Within PBE+D3(BJ), Sb (R-3m) (started as P21/m) is found to have a V/N of 28.7 Å3/atom. Measurements on Sb (Pm-3m) find a volume of 31.55 Å³/atom (diffraction). rhombohedral Mg2HfGeO6 (R3) was studied in DFT-PBE, where its V/N equals 10.8 Å3/atom. BaPbNb2O6 (P4/mmm) was studied in DFT (LDA), where its V/N equals 13.2 Å3/atom. Within PBE+D3(BJ), CuCl2 (P4/mmm) is found to have a V/N of 25.1 Å3/atom. Measurements on CuCl2 (C2/m) find a volume of 21.92 Å³/atom (diffraction). Sc2Co3As4 (I4/mmm) was studied in DFT-PBE, where its V/N equals 15.5 Å3/atom. monoclinic Hf2ZrNiSi4 (Pm) was studied in PET-OMat-S (machine-learned potential), where its V/N equals 16.3 Å3/atom. tetragonal PbAl2ZrO6 (I-42m) (at 20 GPa) was studied in CHGNet 0.3.0+D3(BJ) (machine-learned potential), where its V/N equals 9.6 Å3/atom. orthorhombic WMoRu2Co4 (Amm2) (+3% (001) biaxial strain) was studied in PET-OMat-S (machine-learned potential), where its V/N equals 13.0 Å3/atom. Within PET-MAD-S 1.6 (machine-learned potential), In3GaN4 (Pmmm) (at 3 GPa) is found to have a V/N of 14.6 Å3/atom. orthorhombic In3Ga (Cmmm) was studied in PET-OMAD-S (machine-learned potential) (remark: doubtful: it relaxed to a cell whose proportions differ from the given one's by over 8%), where its V/N equals 23.7 Å3/atom. Within GFN1-xTB (tight binding), AlB3N2As2 (P3m1) is found to have a V/N of 11.0 Å3/atom. Within CHGNet 0.3.0 (machine-learned potential), orthorhombic Al4PAs3 (Pmm2) (+2% (001) biaxial strain) is found to have a V/N of 22.9 Å3/atom.